Calculated properties

Compound  Symmetry  Case  Theory  Remark  Result  measured
B1 Re3  Cmcm, No. 63  -  optB88-vdW  -  volume per atom 12.6 Å³/atom  volume 12.21 Å³/atom (diffraction)
B2 nickel monoaluminide  -  -  PBE+D3  -  cell length a 2.857 Å  a = 2.88 Å (CsCl type, 298 K)
full-Heusler Pd$_{2}$TiSn  -  -  HSE06, corrected for spin-orbit coupling  -  ΔE$_{f}$ -0.73 eV per atom  -
beta-gallium(III) oxide  -  -  r2SCAN+D3  -  orientation-averaged shear modulus G 80.3 GPa; isotropic modulus of elasticity E 210 GPa; isotropic Poisson's ratio 0.310; elastic modulus C$_{11}$ 246 GPa; elastic modulus C$_{12}$ 127 GPa; elastic modulus C$_{13}$ 142 GPa  shear modulus 88 GPa (β, Voigt average from measured single-crystal stiffnesses), Young's modulus 228 GPa (β, 298 K, Voigt average of measured single-crystal stiffnesses), Poisson's ratio 0.31 (single crystal, resonant ultrasound spectroscopy)
Gd1 Ni1  Cmcm, No. 63  -  rVV10  -  Gd spin moment 6.97 Bohr magnetons; Ni spin moment 0.04 Bohr magnetons  ordered moment 0.12 μB (for Ni, roughly, spin and orbital parts together, opposite to the Gd moments, at 25 K, by x-ray magnetic circular dichroism, on a polycrystal)
α-Sb$_{5}$O$_{7}$I  -  -  RPBE  it relaxed far from the starting structure  calculated electronic band gap 2.53 eV  optical gap 3.3 eV (2MC, single crystal, 298 K, optical absorption edge)
rhombohedral titanium(III) fluoride  R$\bar{3}$c, No. 167  -  vdW-DF2  -  volume per atom 15.8 Å³/atom  volume 14.53 Å³/atom (diffraction)
zinc-blende ZnS  F-43m  -  BEEF-vdW  -  elastic modulus C$_{33}$ 93.1 GPa; elastic modulus C$_{44}$ 45.7 GPa; elastic modulus C$_{66}$ 45.7 GPa  C44 44.8 GPa (zincblende)
tremolite Ca$_{2}$Mg$_{5}$Si$_{8}$O$_{22}$(OH)$_{2}$  -  -  DFT-LDA  -  optical permittivity ε$_{opt}$ 2.82  -
rutile stannic oxide  P4$_{2}$/mnm, No. 136  geometry optimized with r2SCAN  r2SCAN with independent particles and r2SCAN's gap, where absorption reaches 1 per μm  -  calculated optical bandgap 2.57 eV  band gap 3.5 eV (n-type electrode)
vysotskite (PdS)  P42/m  -  PET-MAD (a learned potential that was trained on r2SCAN), at its own relaxed structure and not DFT's  -  volume per atom 17.4 Å³/atom  volume 17.07 Å³/atom (diffraction)
Be2C  Fm-3m  -  BLYP  -  cell length a 4.345 Å  a = 4.34 Å (CaF2 type)